Calculated properties

the study of doping limits (r2SCAN, against HSE06's band edges) gives Mg2Zn3TeS4 in No. 160 an E_F − E_V at the p-type doping limit of -1.07 eV and an E_C − E_F at the n-type doping limit of -0.03 eV.

r2SCAN, against HSE06's band edges predicts that a Cu interstitial in beryllium silicon nitride in No. 92 has a depth of the donor charge transition level from the CBM of 1.42 eV, a distance of the deepest charge transition level from the closer band edge of 1.42 eV and an acceptor level above the VBM of 4.97 eV.

r2SCAN predicts that oxygen dissolved at low concentration in NbWC2 in No. 194 has a heat of solution of oxygen on the carbon sublattice of -2.23 eV, an enthalpy of solution of O substituting for C at the solubility limit of 1.32 eV and a volume change per O atom substituting for C of 2.3 Å^3.

r2SCAN predicts that CsThCo4Ge2P2 in No. 123 has a volume of 19 Å³ per atom.

r2SCAN predicts that the (102) surface of SO3 in P212121 has a surface energy σ of 0.0 J/m^2.

r2SCAN predicts that strontium hexafluorogermanate in No. 148 has a volume of 12 Å³ per atom.

r2SCAN predicts that ZnGa17N18 in No. 8 (remark: the magnetic order is undecided) has a highest magnetic moment on any atom of 0.24 Bohr magnetons, a volume magnetization μ_0M of 0.00 T, an abs(P(E_F)) of 0.00 % and an energy of the lowest non-ferromagnetic order relative to the ferromagnetic state of -2 meV per magnetic atom.

r2SCAN predicts that TiZnGa14As16 in No. 160 has a theoretical band gap E_g of 0.4 eV.

r2SCAN+rVV10 predicts that KInTe2 in No. 140 has a volume of 34 Å³ per atom. Experimentally, it has a volume of 33.53 Å³/atom (diffraction).

r2SCAN+rVV10 predicts that ZnAs2O4 in Pnma has a volume of 14 Å³ per atom. When ZnAs2O4 (P21/c) is measured, the volume is 14.33 Å³/atom (diffraction).

PBEsol predicts that Ca2Ru2Al2B in No. 139 has a volume of 19 Å³ per atom.

r2SCAN+rVV10 gives SrCa2Sn2O7 in No. 36 a modulus of rigidity (G) of 70 GPa and a Young's modulus (Y) of 182 GPa.

r2SCAN predicts that Ba4Be4Ge19 in No. 217 has a theoretical density of 5.70 g/cm3, a ΔE vs. competing phases of -5 meV atom⁻¹ and a crystal binding energy relative to isolated atoms of 3.88 eV/atom.

r2SCAN gives V3Ni9Cu2 in No. 65 (remark: the magnetic order is undecided) an energy of the lowest non-ferromagnetic order relative to the ferromagnetic state of -4 meV per magnetic atom.

r2SCAN+rVV10 gives the (331) surface plane of ordered Mg0.75Cd0.25Te in No. 215 a surface energy σ of 0.5 J/m^2.

r2SCAN predicts that Ba5Ru4O15 in No. 166 has a net magnetization of 0.0 μ_B/atom.

HSE06 gives Na7Be8MnSiO4(AsO4)7 in No. 1 a theoretical band gap E_g of 5.2 eV.

r2SCAN gives iridium diarsenide in No. 13 a volume of 18 Å³ per atom. In experiments on IrAs2 (P21/c), the volume is 17.34 Å³/atom (diffraction).

r2SCAN gives the (116) surface plane of chalcopyrite BeSiAs2 a surface energy σ of 1.1 J/m^2.

r2SCAN predicts that ZnInAlSnN4 in No. 7 has a volume of 13 Å³ per atom.

HSEsol predicts that NaAcMg4Zn12N12 in No. 143 has a theoretical band gap E_g of 1.4 eV.

r2SCAN predicts that tricalcium dinitride in No. 167 has a ΔH_f of -0.9 eV/atom. Experimentally, Ca3N2 (hexagonal) has a formation enthalpy of -432 kJ/mol.

r2SCAN predicts that Al3GeTe2 in No. 156 has a ΔH_f of -0.2 eV/atom.

r2SCAN+rVV10 predicts that KMg2ScO4 in P2/m has a net magnetization of 0.0 μ_B/atom.

HSE06 gives Zn3WN4 in Pnma a theoretical band gap E_g of 3.6 eV. Experiment gives Zn3WN4 (Pmn21) a band gap of 4.0 eV (powder, diffuse reflectance).

r2SCAN+rVV10 predicts that SiB6CP6 in No. 160 has a K_0 of 178 GPa.

r2SCAN+U gives LiFe2InGa2O8 in No. 10 a theoretical density of 5.21 g/cm3.

r2SCAN gives the (102) surface plane of LaRuOsSi2 in No. 129 (remark: perhaps lowered by a distortion) a surface energy σ of 1.6 J/m^2.

r2SCAN predicts that a neutral missing Zr atom in ZrPdSi in No. 62 (Zr-rich chemical potentials) has a formation energy E_f of 4.4 eV.

r2SCAN+rVV10 gives the (001) surface plane of LaYCdSe4 in No. 74 an IP of 5.8 eV.

HSE06 predicts that actinium sesquisulfide in No. 122 has a ΔH_f of -2.4 eV/atom.

r2SCAN gives BaS in Pm-3m a K_0 of 50 GPa. Experiment gives it a bulk modulus of 21.4 GPa (8-coordinate, high-pressure phase).